{"formula": "beta-WB", "sg": "Cmcm, No. 63", "xc": "DFT (LDA)", "density of states within about 0.2 eV of the Fermi level [states/eV per atom]": 0.394, "mean Fermi velocity [10⁵ m/s]": 6.784}
{"formula": "Ti3Ge5As", "sg": "C2", "xc": "optPBE-vdW", "formation energy [eV/atom]": -0.39}
{"formula": "cubic Mg2Si", "xc": "DFT-PBEsol", "volume [Å³/atom]": 21.1, "measured": "volume 21.22 Å³/atom (diffraction)"}
{"formula": "Cu2SnS3", "sg": "Cmc2_1, No. 36", "xc": "B1WC", "theoretical band gap [eV]": 0.69}